DFT results

According to DFT (r2SCAN), UFe₄Al₈ (I4/mmm, tetragonal) has a largest atom-resolved magnetic moment of 2.22 μB, a saturation magnetic polarisation J_s of 0.13 T, a spin polarization ratio at the Fermi energy (absolute value) of 9 % and an energy change from FM to the most stable non-FM ordering of -28 meV per magnetic atom. In the lab, it shows an ordered moment of 1.08 μB (single crystal, for Fe, 4.2 K, single-crystal neutron diffraction).